DFT results

In experiments on Sc2O3 (D5_3, Ia-3), the density is 3.89 g/cm³. In experiments on Sc2O3 (Ia-3), the cohesive energy is 7.03 eV per atom (with the zero-point motion left in, extrapolated to 0 K, from enthalpies of formation and atomisation). r2SCAN+rVV10 predicts that rhombohedral Sc$_2$O$_3$ in R$\bar{3}$, No. 148 (spin-paired calculation) has a crystallographic density D$_x$ of 3.86 g/cm^3 and an energy of cohesion of 7.28 eV atom⁻¹.

DFT-r2SCAN predicts that tetragonal SrAg$_2$Au$_4$ in I4/mmm, No. 139 has a crystallographic density D$_x$ of 12.74 g/cm^3, a decomposition energy (negative if stable) of 4 meV per atom, an energy of cohesion of 3.42 eV atom⁻¹ and a DOS at E$_F$ of 0.33 per eV per atom.

r2SCAN+rVV10 predicts that triclinic MnGe$_7$As$_8$Te$_{20}$ in P1, No. 1 has a crystallographic density D$_x$ of 6.24 g/cm^3, a decomposition energy (negative if stable) of 28 meV per atom and an energy of cohesion of 2.99 eV atom⁻¹.

DFT-r2SCAN gives SnSi2O6 in C2/c a crystallographic density D$_x$ of 4.12 g/cm^3, a decomposition energy (negative if stable) of 52 meV per atom and an energy of cohesion of 5.88 eV atom⁻¹.